First-principles data

GGA-PBEsol run on HfZr2SiO8 (space group Pmm2) finished: formation energy per atom = -3.09 eV atom⁻¹
r²SCAN run on Li4Mn4PAs3 (space group P4mm) finished: calculated Eg = 0.44 eV
r2SCAN+rVV10 run on PbSnSSe (space group P-6m2), at 2 GPa finished: ΔV/V0 = -9.821 %
GGA-PBE run on nickel (Ni) (space group P6/mmm) finished: N(E) within ~0.2 eV of EF = 1.948 states/eV per atom, average electron speed at the Fermi level = 1.614 10⁵ m/s, spin polarization near the Fermi level = -78.53 %, largest atomic spin magnetic moment = 0.671 Bohr magnetons [observed: Ni (fcc, Fm-3m): ordered moment = 0.6 μB (for Ni, 0 K, neutron diffraction)]
GGA-PBE run on rocksalt silver(I) chloride (space group Fm-3m), +1.5% biaxial strain in the (110) plane finished: ε(0) = 16.6 [observed: unstrained AgCl (Fm-3m): static permittivity = 11.15 (295 K)]
GGA-PBEsol run on CrNbN2 (space group P4/mmm), spins alternating (001) planes finished: average volume per atom = 9.6 Å^3/atom
GGA-PBEsol run on VWCN (space group Pmm2) finished: N(E) within ~0.2 eV of EF = 0.136 states/eV per atom
GGA-PBEsol run on HZO (HfZrO4) (space group P2_1/m) finished: average volume per atom = 10.9 Å^3/atom
GGA-PBE run on Rb3NaMg4F12 (space group Im-3m), +2.25% biaxial strain in the (111) plane, other dimensions held finished: E_strain = 5.998 meV per atom, average in-plane normal stress (+ tensile, − compressive) = 3.267 GPa
GGA-PBEsol run on In2CS (space group P3m1), +2% biaxial strain in the (0001) plane finished: lowest zone-center optical phonon frequency (negative if imaginary) = 66.10 cm⁻¹
MS2 run on TiWSi4 (space group Amm2) finished: N(E) within ~0.2 eV of EF = 0.538 states/eV per atom
GGA-PBEsol run on Ga3Al2P4As (space group Cm), +3% uniaxial strain along [001], other dimensions held (remark: doubtful) finished: electron effective mass m* = 0.35 m0